Computed values

We ran revTPSS on rhombohedral tin silicide SnSi₃ (R3̄m) and found that its N(E) within ~0.2 eV of E_F is 0.512 states/eV per atom and its mean carrier speed at the Fermi energy is 8.063 10⁵ m/s. Experimentally, LaLuO3 (perovskite, Pnma) has an optical gap of 5.6 eV. When trigonal lanthanum lutetium oxide LaLuO₃ (P3m1) is calculated with PBEsol, the calculated bandgap energy is 4.14 eV. We ran SevenNet-l3i5+D3(BJ) (machine-learned potential) on orthorhombic lanthanum titanium oxide La₂Ti₂O₇ (Cmc2₁) (-0.5% biaxial strain in the (010) plane) and found that its minimum optical phonon frequency ω_min at the Γ point (imaginary modes negative) is 40.35 1/cm. We ran PBEsol on tetragonal tantalum telluride TaTe₄ (P4/mcc) (remark: doubtful) and found that its minimum optical phonon frequency ω_min at the Γ point (imaginary modes negative) is 11.63 1/cm. Experimentally, unstrained GaSb (cubic, F-43m) has a Young's modulus of 76 GPa (298 K). Experimentally, unstrained GaSb (zincblende, F-43m) has a shear modulus of 35.4 GPa (isotropic polycrystal average). When hexagonal gallium antimonide GaSb (P6₃mc) (on the lattice of InSb) is calculated with PBE+D3, the G_Hill is 22.41 GPa, the E_Hill is 47.55 GPa, the elastic stiffness coefficient c11 is 49.80 GPa, the elastic stiffness coefficient c12 is 4.07 GPa, the elastic stiffness coefficient c13 is -0.25 GPa and the elastic stiffness coefficient c33 is 55.64 GPa. We ran EAM (force field) on δ-Al₃Ni₂ and found that its V/N is 15.7 Å³ per atom. As measured, AlNi (Pm-3m) has a volume of 11.96 Å³/atom (diffraction). When B2 AlNi (Pm3̄m) is calculated with PBE, the V/N is 12.1 Å³ per atom. We ran revPBE+D3(BJ) on a nanosheet of GeC (+1.6% uniaxial strain along a shortest lattice vector, other dimensions held) and found that its conduction band minimum below the vacuum level is 2.63 eV. We ran LAK on cubic barium gallium tantalum oxide Ba₂GaTaO₆ (Fm3̄m) (remark: doubtful: it includes the strain energy of another functional's geometry) and found that its formation energy from the elements is -3.07 eV/atom. We ran PBE on G-phase Ni₁₆Ti₆Ge₇ and found that its highest spin moment of any atom is 0.000 Bohr magnetons. We ran PBE on rhombohedral cadmium zinc oxide CdZnO₂ (R3m) (+3% biaxial strain in the (10-10) plane) (remark: without LO-TO splitting) and found that its highest-frequency Γ mode without LO–TO splitting is 488 1/cm. When a nanosheet of tungsten telluride WTe₂ is calculated with WC, the minimum optical phonon frequency ω_min at the Γ point (imaginary modes negative) is 121.1 1/cm. When a nanosheet of Nb₂PdS₃Se₃ (+4.8% biaxial strain in its plane) is calculated with WC (remark: doubtful), the work function φ is 5.60 eV. We ran PBE on monoclinic gallium aluminum indium sulfide Ga₂AlInS₆ (Cm) and found that its V/N is 22.4 Å³ per atom. When monoclinic hafnium zirconium platinum phosphide HfZrPtP (P2₁/m) is calculated with MACE-MPA-0 (machine-learned potential), the minimum optical phonon frequency ω_min at the Γ point (imaginary modes negative) is 69.01 1/cm. We ran PBE on Li2HfWO6 (C2) (+0.8% uniaxial strain along [001]) and found that its strain energy is 0.100 meV/atom and its σ (uniaxial, tension positive) is 0.768 GPa.